Formula & Symmetry & System & Theory & Remark & Result & lab value \\
\hline
Au3Si & I4/mcm & - & MS-PBEl & - & DOS within ~0.2 eV of E$_F$ 0.436 states/eV per atom & - \\
MgMn2NAs & Cmcm & - & PBEsol+DMFT & - & largest screened d-shell local moment in the paramagnetic phase 0.982 μ_B; largest instantaneous d-shell moment m$_{inst}$ 2.232 μ_B; quasiparticle mass renormalisation 2.181 & - \\
Sn4CGe3 & P-4m2 & - & rev-vdW-DF2 & - & heat of formation 0.4 eV/atom & - \\
monoclinic Al$_4$Si$_3$GeP$_4$ & Cm, #8 & - & DFT-PBEsol & - & hole effective mass m$_h$* harmonically averaged over directions 0.277 m₀; G$_{VRH}$ 48.11 GPa; VRH-averaged elastic modulus E 121.5 GPa; largest normal-mode wavenumber at the simulation cell's Brillouin-zone center 482.3 1/cm; enthalpy of mixing ΔH$_{mix}$ from the R3m end members AlSiP and AlGeP 8.258 meV atom⁻¹; Hill-averaged Poisson ratio 0.263 & - \\
orthorhombic Cs$_2$Rb$_2$K$_3$NaS$_4$ & Fmm2, #42 & - & DFT-r2SCAN & - & heat of formation -1.2 eV/atom & - \\
monoclinic Sr$_2$Ca$_2$Cd$_2$P$_2$BiSb & Cm, #8 & in the Sr$_2$Ca$_2$Mg$_2$P$_2$BiSb lattice & DFT-r2SCAN & - & theoretical band gap 0.7 eV & - \\
LiHSe & Cc & -0.8% uniaxial strain along [001] & DFT-r2SCAN & - & mean atomic volume 18 Å3/atom & - \\
monoclinic Pb$_2$Sn$_3$HgS$_6$ & Cm, #8 & - & DFT-PBEsol & - & mean atomic volume 24 Å3/atom & - \\
rhombohedral NaAgPbSnCl$_6$ & R3, #146 & - & DFT (LDA) & - & hole effective mass m$_h$* harmonically averaged over directions 4.545 m₀ & - \\
trigonal Y$_3$ScC$_2$Te$_2$ & P3m1, #156 & - & rMS-RPBEl & - & DOS within ~0.2 eV of E$_F$ 0.150 states/eV per atom & - \\
orthorhombic RhNiAl$_2$ & Cmmm, #65 & - & WC & - & DOS within ~0.2 eV of E$_F$ 0.531 states/eV per atom; Fermi velocity averaged over the Fermi surface 5.086 10⁵ m/s & - \\
orthorhombic Ti$_3$S & Cmcm, #63 & - & DFT-r2SCAN & - & mean atomic volume 15 Å3/atom & - \\
tetragonal MgTaAu$_2$ & P4/mmm, #123 & - & DFT-HSE06 & - & theoretical band gap 0.0 eV & - \\
triclinic AlIn$_3$P$_2$AsSb & P1, #1 & uniaxial ε_[010] = +2%, ε$_⊥$ = 0 & SCAN & - & theoretical band gap 0.6 eV & - \\
monoclinic Ge$_5$S$_2$Te$_3$ & Cm, #8 & - & DFT-PBEsol & without LO-TO splitting & highest Γ-point phonon frequency 249 1/cm & - \\
MgBeSn2P2As2 & P1 & +3% biaxial strain in the (001) plane & DFT-PBEsol & - & strain energy per atom 10.99 meV atom⁻¹; direction-averaged in-plane stress σ$_{ip}$ (positive for tension) 2.436 GPa & - \\
YScS2 & P4/mmm & - & DFT-HSE06 & - & DOS within ~0.4 eV of E$_F$ 0.395 states/eV per atom & - \\
rhombohedral MgAl$_2$SnO$_6$ & R3, #146 & - & HSE06+BSE & - & RI at 589 nm (incl. excitons) 1.907 & - \\
HfTiAg2 & P4mm & - & DFT-PBEsol & - & θ$_D$ from elastic constants 300.0 K & - \\
monoclinic NiC$_2$N$_2$SeS & Cm, #8 & - & r2SCAN+rVV10 & doubtful & m$_e$* 1.36 m₀ & - \\
rhombohedral ZnCrF$_6$ & R$\bar{3}$, #148 & - & B1WC & - & theoretical band gap 2.4 eV & - \\
tetragonal LaRhSn$_3$ & I4mm, #107 & - & PET-OMAD-S (machine-learned potential) & - & second-order elastic constant C$_{44}$ 3.41 GPa; Hill-averaged Poisson ratio 0.427; longitudinal wave velocity of the polycrystalline aggregate 3.455 km s⁻¹; transverse acoustic velocity v$_T$ in polycrystalline form 1.234 km s⁻¹; θ$_D$ from elastic constants 144.1 K & - \\
Heusler Rh2CuSn & Fm-3m & - & r2SCAN+rVV10 & - & heat of formation -0.4 eV/atom & - \\
GaGe2Sb & I-42d & - & PBEsol+D3(BJ) & - & DOS within ~0.2 eV of E$_F$ 0.037 states/eV per atom & - \\
hexagonal Sc$_2$S & P6$_3$mc, #186 & - & DFT-HSE06 & - & mean atomic volume 21 Å3/atom & - \\
hexagonal Ti$_4$ZnInN$_2$ & P$\bar{6}$m2, #187 & -1% [1$\bar{1}$00] uniaxial strain & DFT-r2SCAN & - & theoretical band gap 0.0 eV & - \\
α-HgS & - & +1.5% [0001] uniaxial strain & PET-OMAD-S+D3(BJ) (machine-learned potential) & - & mean atomic volume 22 Å3/atom & unstrained HgS (P3221): volume = 23.55 Å³/atom (diffraction) \\
tetragonal CaSc$_2$Ir$_3$ & P4/mmm, #123 & - & PET-OMat-S (machine-learned potential) & - & incompressibility 123 GPa & - \\
Ta3B4 & Immm & - & PET-OMat-S (machine-learned potential) & - & frequency of the lowest Γ-point optical mode (negative values denote imaginary frequencies) 140.6 1/cm & - \\
orthorhombic Zn$_2$AlNO$_2$ & Cmc2$_1$, #36 & - & PET-OMat-S (machine-learned potential) & - & mean atomic volume 12 Å3/atom & - \\
tetragonal Ag$_2$ZnPbS$_4$ & I$\bar{4}$, #82 & - & SOGGA & - & theoretical band gap 0.0 eV & - \\
cubic MnFe$_3$ & Pm$\bar{3}$n, #223 & - & DFT-PBEsol & doubtful & mean atomic volume 11 Å3/atom & - \\